Q: What does OFR2 give for CoCr2Se4 (C2/m) (+3% (001) biaxial strain, out-of-plane dimension fixed)?
A: The net magnetic moment μ is 1.01 μB per atom.

Q: What does r2SCAN meta-GGA give for PrRuSi (P4/nmm) (remark: 4f moments left out)?
A: The net magnetic moment μ is 0.00 μB per atom.

Task: estimate the DFT (PBEsol) result for Co4IrPtNi2Al8 (Fmm2) (fixed Ru4IrPtNi2Al8 cell).
Answer: net magnetic moment μ 0.15 μB per atom

Q: What does HSE06+D3(BJ) give for Ti2H3Br3 (Amm2)?
A: The net magnetic moment μ is 0.04 μB per atom.

Q: What does AM05 give for CsTmS2 (R-3m) (biaxially strained by +2% in the (0001) plane)?
A: The net magnetic moment μ is 0.50 μB per atom.

Q: What does DFT (PBEsol) give for Ce2MnCuSi4 (Amm2)?
A: The net magnetic moment μ is 0.16 μB per atom.

Task: estimate the LAK result for Fe2PtPdNi4 (Pmm2).
Answer: net magnetic moment μ 1.31 μB per atom

Q: What does r2SCAN meta-GGA give for Fe4Pt2Au3 (Imm2)?
A: The net magnetic moment μ is 1.47 μB per atom.

Q: What does DFT (PBEsol) give for Mn2Fe2PtNi3 (C2/m)?
A: The net magnetic moment μ is 0.00 μB per atom.

Q: What does r2SCAN meta-GGA give for O3-LiNiO2?
A: The net magnetic moment μ is 0.25 μB per atom.

Task: estimate the r2SCAN meta-GGA result for ZrFe2In5 (I4/mmm).
Answer: net magnetic moment μ 0.62 μB per atom

Q: What does vdW-DF-cx give for Fe3Ni (P63/mmc) (at 8 GPa)?
A: The net magnetic moment μ is 0.65 μB per atom.

Task: estimate the DFT (PBEsol) result for Mn4FeRu3Ni4Ga4 (P-43m) (+0.75% uniaxial strain along [111]).
Answer: net magnetic moment μ 1.00 μB per atom

Q: What does HSE06 hybrid DFT give for Mn2CoGe (F-43m) (remark: doubtful: the run may have ended in a false, metastable or unconverged electronic or spin state)?
A: The net magnetic moment μ is 2.25 μB per atom.
In the lab, Mn2CoGe (F-43m) shows a saturation moment per atom of 0.7475 μB (polycrystal, 5 K, SQUID).

Q: What does DFT (PBEsol) give for Ni (Pm-3n)?
A: The net magnetic moment μ is 0.57 μB per atom.
Experimentally, Ni (Fm-3m) has a saturation moment per atom of 0.616 μB (near 0 K).

Task: estimate the mBEEF result for Co8InSiAl6 (Fmmm) (FM spin arrangement).
Answer: net magnetic moment μ 0.19 μB per atom

Q: What does DFT-LDA give for Mn2GeSn (P4/mmm) (remark: not the ground state; doubtful: it relaxed to a cell whose proportions differ from the given one's by over 8%)?
A: The net magnetic moment μ is 0.44 μB per atom.

Task: estimate the DFT-LDA result for CrHgO2 (R-3m) (spiral order, spins rotating in 90° steps).
Answer: net magnetic moment μ 0.00 μB per atom

Task: estimate the DFT (PBEsol) result for Cr5Ir (P4/mmm).
Answer: net magnetic moment μ 0.04 μB per atom

Task: estimate the WC result for rhombohedral BiFeO3 (R3c) (+1% biaxial strain in the (11-20) plane).
Answer: net magnetic moment μ 0.00 μB per atom
In the lab, BiFeO3 (perovskite) shows a saturation moment per atom of 0.01 μB (in a saturating field, 5 K, weak ferromagnetism of canted antiferromagnet, epitaxial film, SQUID magnetometry).

Task: estimate the DFT (PBEsol) result for CaMnCl6 (R-3).
Answer: net magnetic moment μ 0.38 μB per atom

Task: estimate the r2SCAN meta-GGA result for Pd2MnGa (Fm-3m) (under 20 GPa pressure).
Answer: net magnetic moment μ 1.07 μB per atom

Task: estimate the DFT (PBEsol) result for Zr2FePd (P4/mmm) (parallel spin configuration) (remark: doubtful).
Answer: net magnetic moment μ 0.21 μB per atom

Task: estimate the DFT (PBEsol) result for V3Nb3Ge2Si (P-62m) (under 10 GPa pressure).
Answer: net magnetic moment μ 0.16 μB per atom